First-principles data

| Crystal | Space group | Case | Method | Remark | Result | experimental value |
|---|---|---|---|---|---|---|
| rhombohedral BiSb$_{3}$Se$_{2}$Te$_{4}$ | R3m | (0001)-plane biaxial strain: -3% | PET-OMat-S+D3(BJ) (machine-learned potential) | - | total energy per atom referenced to zero strain 10.32 meV atom⁻¹; average of the two in-plane principal stresses (tension taken as positive) -1.881 GPa | - |
| KTiHf2O6 | Amm2 | - | SCAN | doubtful | reciprocal of the direction-averaged inverse hole effective mass 7.679 m_e | - |
| cubic MgAuAl | F$\bar{4}$3m | - | r²SCAN | - | volume 19.7 Å3/atom | - |
| cubic Zr$_{4}$Co$_{4}$BiSb$_{3}$ | P$\bar{4}$3m | - | PET-OMat-S (machine-learned potential) | - | volume 19.2 Å3/atom | - |
| orthorhombic zinc metasilicate | Ibam | (100)-plane biaxial strain: +2% | r²SCAN | - | reciprocal of the direction-averaged inverse hole effective mass 1.592 m_e | - |
| MoWO5 | Amm2 | - | vdW-DF-cx | - | calculated band gap 0.00 eV | - |
| rhombohedral Pt$_{3}$CuAl$_{4}$ | R3 | - | LDA | - | volume 13.9 Å3/atom | - |
| monoclinic Al$_{6}$PAs$_{3}$Sb$_{2}$ | Cm | at 8 GPa | PBE | - | volume 22.6 Å3/atom | - |
| B2 iron monosilicide | - | - | PBE | doubtful | electronic density of states near the Fermi level (within about 0.2 eV) 0.188 states/eV per atom; energy relative to the P213 phase 31.74 meV atom⁻¹ | - |
| trigonal Al$_{3}$AsSb$_{2}$ | P3m1 | (11$\bar{2}$0)-plane biaxial strain: +3% | PBE0 | - | calculated band gap 1.27 eV | - |
| LaGe2TaO8 | I-4m2 | - | rSCAN | doubtful: it includes the strain energy of another functional's geometry | formation energy -2.53 eV/atom | - |
| orthorhombic PdHg$_{7}$ | Pmm2 | - | PBEsol | - | electronic density of states near the Fermi level (within about 0.2 eV) 0.327 states/eV per atom | - |
| hexagonal WSnS$_{4}$ | P$\bar{6}$m2 | - | r²SCAN+D3(BJ) | - | volume 20.1 Å3/atom | - |
| monoclinic Cd$_{3}$Zn$_{2}$S$_{3}$Se$_{2}$ | Cm | under uniaxial strain of +2.25% in the [001] direction, other dimensions fixed | r²SCAN | - | calculated direct band gap 1.399 eV | - |
| cubic MnGa$_{4}$ | Im$\bar{3}$m | uniaxial strain ε = +3% along [111] | PBE | - | electronic density of states near the Fermi level (within about 0.4 eV) 0.356 states/eV per atom; largest on-site spin moment 1.259 μB; total energy per atom referenced to zero strain 6.761 meV atom⁻¹; stress along the uniaxial loading direction (positive for tension) 4.110 GPa | unstrained MnGa4 (cubic PtHg4 type, Im-3m): ordered moment = 0.8 μB (for Mn, 1.5 K, neutron powder diffraction) |
| hexagonal Lu$_{5}$Sn$_{3}$ | P6$_{3}$/mcm | - | PET-OMat-S (machine-learned potential) | - | volume 26.5 Å3/atom | - |